First-principles data

| Crystal | Symmetry | System | Theory | Remark | Result | experiment |
|---|---|---|---|---|---|---|
| TiCoCu intermetallic | Imma | - | EAM (force field) | - | Hill shear modulus 61.78 GPa; VRH Young's modulus 161.8 GPa; Voigt-Reuss-Hill Poisson ratio ν_VRH 0.309; vL (polycrystal) 5.622 km/s; transverse elastic wave velocity in the polycrystal 2.953 km/s; Debye temperature ΘD from the average sound velocity 414.9 K | - |
| lead(II) selenide | Fm-3m | 4 GPa | PET-OMat-S (machine-learned potential) | - | Hill shear modulus 23.65 GPa; VRH Young's modulus 62.68 GPa; c11 150.8 GPa; c12 14.19 GPa; c44 9.39 GPa; Voigt-Reuss-Hill Poisson ratio ν_VRH 0.325 | PbSe (Fm-3m) at ambient pressure: shear modulus 25.3 GPa (300 K, ultrasonic pulse-echo), Poisson's ratio 0.27 (polycrystal, PECS sintered); PbSe (clausthalite, Fm-3m) at ambient pressure: Young's modulus 66.9 GPa; PbSe (cubic, Fm-3m) at ambient pressure: C11 117.8 GPa (single crystal, 298 K); PbSe (rock salt, Fm-3m) at ambient pressure: C12 19.8 GPa (195.8 K), C44 16.42 GPa (195.8 K) |
| titanium orthosilicate | P2 | - | rigid-ion Morse (force field) | - | Hill shear modulus 23.56 GPa; VRH Young's modulus 49.50 GPa | - |
| half-Heusler TiPdSn | F-43m | - | DFT (PBEsol) | - | Hill shear modulus 52.77 GPa; VRH Young's modulus 139.9 GPa; c11 188.7 GPa; c12 106.1 GPa; c44 62.16 GPa | - |
| TiMo3N4 (titanium molybdenum nitride) | P-6m2 | - | PET-OMat-S (machine-learned potential) | - | Hill shear modulus 204.8 GPa; VRH Young's modulus 506.6 GPa; c11 558.8 GPa; c12 187.2 GPa; c13 181.3 GPa; c33 682.8 GPa | - |
| Li2VNbO6 | R3 | - | PET-MAD-S 1.6 (machine-learned potential) | - | Hill shear modulus 49.44 GPa; VRH Young's modulus 127.8 GPa; c11 188.7 GPa; c12 54.63 GPa; c13 55.76 GPa; c33 217.1 GPa | - |
| ordered MgSe0.75Te0.25 | P3m1 | - | SevenNet-0 (machine-learned potential) | - | Hill shear modulus 15.64 GPa; VRH Young's modulus 41.64 GPa; c11 64.34 GPa; c12 32.40 GPa; c13 27.39 GPa; c33 66.26 GPa | - |
| Fe3CoPd4Ni4 intermetallic | Pmm2 | - | MACE-MPA-0 (machine-learned potential) | - | Hill shear modulus 83.01 GPa; VRH Young's modulus 216.1 GPa; Voigt-Reuss-Hill Poisson ratio ν_VRH 0.301; vL (polycrystal) 5.540 km/s; transverse elastic wave velocity in the polycrystal 2.954 km/s; Debye temperature ΘD from the average sound velocity 418.9 K | - |
| Sc2GaAlN4 | P4/mmm | - | r²SCAN+SOC | - | Hill shear modulus 163.1 GPa; VRH Young's modulus 391.7 GPa; c11 466.8 GPa; c12 57.30 GPa; c13 135.4 GPa | - |
| TaS4 | P4/mcc | - | PET-OMat-S (machine-learned potential) | - | Hill shear modulus 51.76 GPa; VRH Young's modulus 120.5 GPa; c11 146.2 GPa; c12 23.60 GPa; c13 11.11 GPa; c33 154.1 GPa | - |
| Sc2Se2Te | I-4m2 | - | SevenNet-0 (machine-learned potential) | doubtful: the cell is unstable against strain in DFT | Hill shear modulus 14.52 GPa; VRH Young's modulus 39.89 GPa; c11 76.43 GPa; c12 32.82 GPa; c13 41.81 GPa; c33 90.86 GPa | - |
| HfMoN2 (hafnium molybdenum nitride) | P-6m2 | - | PET-OMAD-S (machine-learned potential) | - | Hill shear modulus 71.89 GPa; VRH Young's modulus 196.1 GPa; c11 338.4 GPa; c12 240.3 GPa; c13 118.3 GPa; c33 534.2 GPa | - |
| Ga2AlN3 | Immm | - | PET-MAD-S 1.6 (machine-learned potential) | - | Hill shear modulus 168.7 GPa; VRH Young's modulus 417.0 GPa; Voigt-Reuss-Hill Poisson ratio ν_VRH 0.236; vL (polycrystal) 8.710 km/s; transverse elastic wave velocity in the polycrystal 5.120 km/s; Debye temperature ΘD from the average sound velocity 813.3 K | - |
| CaF2 | Fm-3m | - | DFT (PBEsol) | - | Hill shear modulus 42.02 GPa; VRH Young's modulus 108.6 GPa; c11 166.7 GPa; c12 47.45 GPa; c44 33.14 GPa | shear modulus 41.8 GPa (fluorite, isotropic polycrystalline average), Young's modulus 110.7 GPa (273.1 K, Hill average of single-crystal constants), C11 164.2 GPa (single crystal, 298 K), C12 44.5 GPa (at room temperature, on a single crystal), C44 33.83 GPa (single crystal) |
| Sr2ZrTiO6 | P4/mbm | - | rigid-ion Morse (force field) | - | Hill shear modulus 97.42 GPa; VRH Young's modulus 243.8 GPa; highest zone-center phonon frequency of the computed cell 948.9 cm^-1; ΔE relative to the I4/m configuration 9.460 meV per atom; Voigt-Reuss-Hill Poisson ratio ν_VRH 0.252; vL (polycrystal) 7.514 km/s | - |
| AgCu2Al intermetallic | Imm2 | - | PET-MAD-S 1.6 (machine-learned potential) | - | Hill shear modulus 44.32 GPa; VRH Young's modulus 118.4 GPa; Voigt-Reuss-Hill Poisson ratio ν_VRH 0.335; vL (polycrystal) 4.727 km/s; transverse elastic wave velocity in the polycrystal 2.353 km/s; Debye temperature ΘD from the average sound velocity 329.4 K | - |